CuNi2Se4 (space group C2/m)
functional: MACE-MPA-0 (machine-learned potential)
GH: 19.88 GPa
Young's modulus (Voigt–Reuss–Hill average): 54.38 GPa
polycrystalline Poisson's ratio ν (Hill average): 0.368
aggregate compressional wave velocity VP: 3.792 km/s
transverse elastic wave velocity in the polycrystal: 1.734 km/s
ΘD (elastic): 222.7 K

Y3Rh2Au (space group P4/mmm, no. 123)
functional: PET-OMat-S (machine-learned potential)
GH: 36.65 GPa
Young's modulus (Voigt–Reuss–Hill average): 97.77 GPa
c11: 147.1 GPa
c12: 80.88 GPa
c13: 68.31 GPa
c33: 153.1 GPa

ordered Mg0.25Cd0.75ZrBi (space group Amm2, no. 38)
functional: PET-OMat-S (machine-learned potential)
GH: 18.65 GPa
Young's modulus (Voigt–Reuss–Hill average): 50.23 GPa
polycrystalline Poisson's ratio ν (Hill average): 0.346
aggregate compressional wave velocity VP: 3.071 km/s
transverse elastic wave velocity in the polycrystal: 1.488 km/s
ΘD (elastic): 168.8 K

Fe6PtPdAg2 (space group P4mm)
functional: EAM (force field)
remark: doubtful: it relaxed to a cell whose proportions differ from the given one's by over 8%
GH: 44.38 GPa
Young's modulus (Voigt–Reuss–Hill average): 120.5 GPa
c11: 217.9 GPa
c12: 105.1 GPa
c13: 136.0 GPa
c33: 135.5 GPa

Mg6S5Se (space group C2/m, no. 12)
functional: vdW-DF2
GH: 46.47 GPa
Young's modulus (Voigt–Reuss–Hill average): 113.0 GPa
polycrystalline Poisson's ratio ν (Hill average): 0.216
aggregate compressional wave velocity VP: 6.773 km/s
transverse elastic wave velocity in the polycrystal: 4.078 km/s

InGa2 (space group I4/mmm)
functional: MACE-MPA-0 (machine-learned potential)
remark: doubtful: it relaxed to a cell whose proportions differ from the given one's by over 8%
GH: 5.28 GPa
Young's modulus (Voigt–Reuss–Hill average): 15.24 GPa
c11: 53.60 GPa
c12: 45.64 GPa
c13: 42.92 GPa
c33: 45.45 GPa

Ni4Ga3Ge (space group R3, no. 146)
functional: MACE-MPA-0 (machine-learned potential)
GH: 59.79 GPa
Young's modulus (Voigt–Reuss–Hill average): 158.3 GPa
c11: 225.7 GPa
c12: 108.1 GPa
c13: 111.7 GPa
c33: 231.7 GPa

ordered ScAgCuIn0.5Ga0.5 (space group P-4m2, no. 115)
functional: PET-MAD-S 1.6 (machine-learned potential)
GH: 31.76 GPa
Young's modulus (Voigt–Reuss–Hill average): 85.33 GPa
c11: 150.4 GPa
c12: 39.62 GPa
c13: 81.25 GPa
c33: 111.6 GPa

WNi7 (space group Fm-3m, no. 225)
functional: SevenNet-l3i5 (machine-learned potential)
GH: 85.05 GPa
Young's modulus (Voigt–Reuss–Hill average): 226.8 GPa
c11: 287.2 GPa
c12: 197.3 GPa
c44: 130.1 GPa
polycrystalline Poisson's ratio ν (Hill average): 0.334

Cu4CdAl (space group C2/m)
functional: PET-OMAD-S (machine-learned potential)
GH: 32.33 GPa
Young's modulus (Voigt–Reuss–Hill average): 89.12 GPa
polycrystalline Poisson's ratio ν (Hill average): 0.379
aggregate compressional wave velocity VP: 4.468 km/s
transverse elastic wave velocity in the polycrystal: 1.976 km/s
ΘD (elastic): 281.2 K

Al2In4SbPAs4 (space group Cm, no. 8)
functional: MACE-MPA-0 (machine-learned potential)
GH: 24.54 GPa
Young's modulus (Voigt–Reuss–Hill average): 64.58 GPa
polycrystalline Poisson's ratio ν (Hill average): 0.316
hardness (Vickers, empirical estimate): 3.706 GPa
aggregate compressional wave velocity VP: 4.351 km/s
transverse elastic wave velocity in the polycrystal: 2.258 km/s

Zn2Ga2N2SO (space group Pm)
functional: DFT (PBEsol)
GH: 58.24 GPa
Young's modulus (Voigt–Reuss–Hill average): 152.4 GPa
polycrystalline Poisson's ratio ν (Hill average): 0.308
aggregate compressional wave velocity VP: 6.238 km/s
transverse elastic wave velocity in the polycrystal: 3.283 km/s

La2AsBi (space group Fd-3m, no. 227)
functional: PET-OMAD-S (machine-learned potential)
GH: 16.20 GPa
Young's modulus (Voigt–Reuss–Hill average): 43.85 GPa
highest Γ-point phonon frequency of the simulation cell: 137.9 cm⁻¹
configurational energy (R-3m ordering taken as zero): 1.088 meV atom⁻¹
polycrystalline Poisson's ratio ν (Hill average): 0.353

Pt4Si (space group P4/nmm)
functional: MACE-MPA-0 (machine-learned potential)
GH: 60.46 GPa
Young's modulus (Voigt–Reuss–Hill average): 166.0 GPa
c11: 289.9 GPa
c12: 202.2 GPa
c13: 174.2 GPa
c33: 281.9 GPa

NaLiLuSbS4 (space group P2/m, no. 10)
functional: PET-OMAD-S (machine-learned potential)
GH: 26.98 GPa
Young's modulus (Voigt–Reuss–Hill average): 70.00 GPa
polycrystalline Poisson's ratio ν (Hill average): 0.297
aggregate compressional wave velocity VP: 4.513 km/s
transverse elastic wave velocity in the polycrystal: 2.423 km/s
ΘD (elastic): 294.1 K

Mn2Fe5Pt (space group Imm2, no. 44)
functional: MACE-MPA-0 (machine-learned potential)
remark: not the ground state
GH: 61.07 GPa
Young's modulus (Voigt–Reuss–Hill average): 157.8 GPa
polycrystalline Poisson's ratio ν (Hill average): 0.292
aggregate compressional wave velocity VP: 4.512 km/s
transverse elastic wave velocity in the polycrystal: 2.447 km/s
ΘD (elastic): 356.2 K

Pb4MgS2Se3 (space group R-3m, no. 166)
functional: PET-OMat-S (machine-learned potential)
GH: 23.96 GPa
Young's modulus (Voigt–Reuss–Hill average): 62.00 GPa
c11: 75.12 GPa
c12: 31.39 GPa
c13: 40.18 GPa
c33: 78.11 GPa

ordered Sc3Ga0.5Al0.5 (space group P-6m2, no. 187)
functional: MACE-MPA-0 (machine-learned potential)
GH: 45.45 GPa
Young's modulus (Voigt–Reuss–Hill average): 108.4 GPa
c11: 118.2 GPa
c12: 33.42 GPa
c13: 30.48 GPa
c33: 105.2 GPa

Mg2Hg3Zn2Se7 (space group R3m, no. 160)
functional: SevenNet-0 (machine-learned potential)
GH: 13.59 GPa
Young's modulus (Voigt–Reuss–Hill average): 37.06 GPa
c11: 66.92 GPa
c12: 33.63 GPa
c13: 31.73 GPa
c33: 79.91 GPa

In2BiAs (space group P-4m2, no. 115), lattice fixed to that of In2BiSb
functional: SevenNet-0+D3(BJ) (machine-learned potential)
GH: 11.04 GPa
Young's modulus (Voigt–Reuss–Hill average): 28.79 GPa
c11: 37.57 GPa
c12: 14.47 GPa
c13: 19.31 GPa
c33: 39.55 GPa

HgTa2O6 (space group P42/mnm)
functional: MACE-MPA-0 (machine-learned potential)
GH: 65.54 GPa
Young's modulus (Voigt–Reuss–Hill average): 175.1 GPa
c11: 241.6 GPa
c12: 140.1 GPa
c13: 137.0 GPa
c33: 299.3 GPa

CoAg6Al (space group P4/mmm, no. 123)
functional: PET-OMat-S (machine-learned potential)
GH: 26.51 GPa
Young's modulus (Voigt–Reuss–Hill average): 72.95 GPa
highest Γ-point phonon frequency of the simulation cell: 190.3 cm⁻¹
polycrystalline Poisson's ratio ν (Hill average): 0.376
aggregate compressional wave velocity VP: 3.819 km/s
transverse elastic wave velocity in the polycrystal: 1.703 km/s

Ru5Mo3 (space group P4/mmm, no. 123)
functional: SevenNet-l3i5 (machine-learned potential)
remark: doubtful: the cell is unstable against strain in DFT
GH: 75.45 GPa
Young's modulus (Voigt–Reuss–Hill average): 208.0 GPa
c11: 322.9 GPa
c12: 272.7 GPa
c13: 256.9 GPa
c33: 351.5 GPa

CaSiSeO6 (space group P312)
functional: SevenNet-l3i5 (machine-learned potential)
GH: 62.38 GPa
Young's modulus (Voigt–Reuss–Hill average): 159.5 GPa
c11: 279.4 GPa
c12: 108.0 GPa
c13: 51.14 GPa
c33: 160.6 GPa

TaAg2 (space group Immm)
functional: PET-OMat-S (machine-learned potential)
GH: 35.28 GPa
Young's modulus (Voigt–Reuss–Hill average): 97.47 GPa
polycrystalline Poisson's ratio ν (Hill average): 0.381
aggregate compressional wave velocity VP: 3.823 km/s
transverse elastic wave velocity in the polycrystal: 1.675 km/s
ΘD (elastic): 217.0 K

TiV2N (space group P4/nmm, no. 129)
functional: PET-OMat-S (machine-learned potential)
GH: 76.35 GPa
Young's modulus (Voigt–Reuss–Hill average): 203.0 GPa
c11: 330.5 GPa
c12: 142.4 GPa
c13: 131.2 GPa
c33: 317.7 GPa

Fe3Ir4Si (space group I4/mmm, no. 139)
functional: PET-OMat-S (machine-learned potential)
remark: not the ground state
GH: 58.61 GPa
Young's modulus (Voigt–Reuss–Hill average): 156.3 GPa
c11: 199.7 GPa
c12: 109.0 GPa
c13: 190.6 GPa
c33: 276.5 GPa

CrCoF6 (space group R-3, no. 148)
functional: SevenNet-0 (machine-learned potential)
GH: 25.46 GPa
Young's modulus (Voigt–Reuss–Hill average): 52.27 GPa
c11: 46.18 GPa
c12: -12.48 GPa
c13: 11.88 GPa
c33: 68.05 GPa

Zn5CdSiO8 (space group Immm, no. 71)
functional: MACE-MPA-0 (machine-learned potential)
GH: 40.26 GPa
Young's modulus (Voigt–Reuss–Hill average): 110.7 GPa
polycrystalline Poisson's ratio ν (Hill average): 0.375
aggregate compressional wave velocity VP: 5.801 km/s
transverse elastic wave velocity in the polycrystal: 2.595 km/s
ΘD (elastic): 391.6 K

ordered AlTa0.5Nb0.5O4 (space group Cm, no. 8)
functional: SevenNet-0+D3(BJ) (machine-learned potential)
GH: 71.68 GPa
Young's modulus (Voigt–Reuss–Hill average): 190.1 GPa
polycrystalline Poisson's ratio ν (Hill average): 0.326
aggregate compressional wave velocity VP: 7.256 km/s
transverse elastic wave velocity in the polycrystal: 3.688 km/s
ΘD (elastic): 538.0 K

PtAl (space group R-3m, no. 166), lattice fixed to that of PtCu
functional: SevenNet-l3i5 (machine-learned potential)
GH: 61.87 GPa
Young's modulus (Voigt–Reuss–Hill average): 172.3 GPa
c11: 447.9 GPa
c12: 290.8 GPa
c13: 149.0 GPa
c33: 382.1 GPa

melilite-type Ca2MgSi2O7
functional: SevenNet-0 (machine-learned potential)
GH: 31.05 GPa
Young's modulus (Voigt–Reuss–Hill average): 82.89 GPa
c11: 128.8 GPa
c12: 86.23 GPa
c13: 45.02 GPa
c33: 144.3 GPa
measured: C11 175 GPa (295 K, piezoelectric resonance), C13 66 GPa (295 K, piezoelectric resonance), C33 151 GPa (295 K, piezoelectric resonance)